NaBaLaCl6 (space group P-31c)
functional: r2SCAN+rVV10 shifted to the HSE06 gap
refractive index at 589 nm (across c): 1.66
refractive index at 589 nm (along c): 1.65

YCuPO (space group P4/nmm)
functional: r2SCAN
absorption of a small sphere in water (400 to 700 nm): 7.9 μm²/μm³
absorption of a small sphere in water (700 to 1350 nm): 19 μm²/μm³

Co4TaHf (space group F-43m, #216)
functional: r2SCAN
field gradient Vzz (Hf): 0.00 ×10²¹ V/m²
field gradient Vzz (Ta): 0.00 ×10²¹ V/m²
field gradient Vzz (Co): -3.88 ×10²¹ V/m²
field gradient's asymmetry (Co): 0.00
quadrupole coupling size (Co): 39.4 MHz
highest NQR line (Co): 8.45 MHz

Cu6Y2La (space group P6/mmm, #191)
functional: r2SCAN
plasma frequency: 4.93 eV
rms Fermi velocity: 5.27 ×10⁵ m/s
resistivity times mean free path: 11.7 ×10⁻¹⁶ Ω m²
lowest plasma frequency: 4.34 eV
highest plasma frequency: 5.19 eV
resistivity times mean free path along best axis: 11.1 ×10⁻¹⁶ Ω m²

Ga3NiLa4 (space group Pmm2, #25)
functional: r2SCAN
nearest neighbours (Ni–Ga): 2.47 Å
nearest neighbours (Ga–Ga): 2.62 Å
nearest neighbours (La–Ni): 2.86 Å
nearest neighbours (La–Ga): 3.05 Å

BaPtTeO6 (space group P312)
functional: HSE06
calculated least direct gap: 3.96 eV
calculated band gap with spin-orbit coupling: 3.77 eV
calculated least direct gap with spin-orbit coupling: 3.77 eV

GaNiCsF6 (space group P312, #149)
functional: r2SCAN+U
electron density of states mass: 18 m_e
effective density of conduction states at 300 K: 1.9e+21 per cm³
distance to the next conduction band of its spin: 0.02 eV
distance to the conduction bottom of the other spin: 0.18 eV
hole density of states mass: 24 m_e
effective density of valence states at 300 K: 3e+21 per cm³

maricite-type FeNaPO4
functional: r2SCAN+U
volume: 11.4 Å³/atom
lab value: volume 11.43 Å³/atom (296 K, diffraction)